Calculated properties

Within r2SCAN, ZnNd4Se3 in #139 is found to have an atomic volume of 26.9 Å3/atom.
francisite-type YCu3O8Se2Cl was studied in r2SCAN+U, where its atomic volume equals 13.9 Å3/atom.
Within r2SCAN+rVV10, Sn2HgBa in #63 is found to have an atomic volume of 30.8 Å3/atom.
Within r2SCAN, InCu4Mg in #216 is found to have an atomic volume of 14.2 Å3/atom.
SrSi2 (strontium disilicide) in #191 was studied in r2SCAN, where its atomic volume equals 22.7 Å3/atom. Experimentally, SrSi2 (P4332) has a volume of 23.26 Å³/atom (diffraction).
Within r2SCAN, Sc12Co6Al in Im-3 is found to have an atomic volume of 18.9 Å3/atom.
Within HSEsol, rock-salt barium monotelluride is found to have an atomic volume of 42.2 Å3/atom. Measurements on BaTe (Fm-3m) find a volume of 42.62 Å³/atom (diffraction).
GdTiTaO6 (gadolinium titanium tantalate) in #149 was studied in r2SCAN, where its atomic volume equals 12.7 Å3/atom.
Within r2SCAN, InNb3 in #223 is found to have an atomic volume of 18.7 Å3/atom. Experiment gives it a volume of 18.64 Å³/atom (diffraction).
Within r2SCAN+rVV10, Th2K2S5 in #64 is found to have an atomic volume of 26.1 Å3/atom.
Fe2Li6O7 in #18 was studied in r2SCAN+U, where its atomic volume equals 10.4 Å3/atom.
Within r2SCAN, Hf11Ga10 in I4/mmm is found to have an atomic volume of 18.5 Å3/atom. Measurements on it find a volume of 18.54 Å³/atom (diffraction).
LiRa3Zr5Ta3O21 in Cmc21 was studied in r2SCAN, where its atomic volume equals 14.3 Å3/atom.
GaCsS2-mC16 in #15 was studied in r2SCAN, where its atomic volume equals 31.6 Å3/atom. Measurements on it find a volume of 30.83 Å³/atom (diffraction).
orthorhombic silver tantalate in #63 was studied in HSE06, where its atomic volume equals 12.2 Å3/atom. When AgTaO3 (R3c) is measured, the volume is 12.10 Å³/atom (diffraction).
Sr3Ta5O15 in P4/mbm was studied in r2SCAN, where its atomic volume equals 13.3 Å3/atom.
Within r2SCAN, Co3Y in #166 is found to have an atomic volume of 14.7 Å3/atom. Experimentally, Co3Y (R-3m) has a volume of 14.79 Å³/atom (diffraction).
Within r2SCAN, La3N2S in #164 is found to have an atomic volume of 20.7 Å3/atom.
Within r2SCAN, NiY2La in #62 is found to have an atomic volume of 28.2 Å3/atom.
Within r2SCAN+rVV10, Cd3BeTe4 in I-42m is found to have an atomic volume of 31.0 Å3/atom.
Within r2SCAN, Pd6Si in #63 is found to have an atomic volume of 14.8 Å3/atom.
Within r2SCAN+rVV10, alpha-arsenic(III) telluride is found to have an atomic volume of 29.4 Å3/atom. Experimentally, it has a volume of 28.25 Å³/atom (diffraction).
Within r2SCAN, SrMg2As2 in P-3m1 is found to have an atomic volume of 25.0 Å3/atom.
Within r2SCAN, Ga9Ni2Tm3 in #71 is found to have an atomic volume of 16.9 Å3/atom.